LDA gives Ir3Ru4 (P3m1) a calculated band-gap energy of 0.00 eV.
PET-OMat-S (machine-learned potential) gives CSi7 (R3) a cell volume per atom of 15.9 Å3/atom.
PBEsol gives ordered Ta0.5Nb0.5Al3 (C2/m) a cell volume per atom of 15.6 Å3/atom.
PBEsol gives cadmium titanium oxide (Imma) (using the ZnTiO3 cell parameters) a ⟨dNN⟩ of 1.941 Å and an avg. NN distance at the Cd site (5 neighbors) of 2.223 Å.
PBE gives La2ScAlO6 (P4/mmm) a hole effective mass (harmonic mean over directions) of 0.759 m_0.
MS2 gives a free-standing 2D crystal of antimony(III) selenide (biaxially strained in plane by -1%) an electron affinity (EA) of 4.35 eV.
PET-OMat-S (machine-learned potential) predicts that Sn3Al (P-6m2) has a ΔHf of 0.14 eV/atom.
PBE gives CsCl-type LaHg (Pm-3m) a cell volume per atom of 30.0 Å3/atom. As measured, it has a volume of 28.25 Å³/atom (diffraction).
MACE-MPA-0 (machine-learned potential) gives HfNbAlC (P-6m2) (P-6m2 order with 33% unlike pairs) a ΔHf of -0.62 eV/atom.
PBEsol gives Fe3Co2Ni7 (P-4m2) (-2.4% biaxial strain in the (001) plane) a cell volume per atom of 10.4 Å3/atom.
SevenNet-0 (machine-learned potential) predicts that Na6PBi (R-3m) (+2.4% (0001) biaxial strain) has an E_strain of 4.223 meV atom⁻¹ and a mean in-plane normal stress in the tension-positive convention of 1.071 GPa.
PBE0@PBE predicts that ordered CsCl0.6Br0.4 (Cmmm) (+2% [010] uniaxial strain, lateral dimensions fixed) has a calculated band-gap energy of 6.72 eV.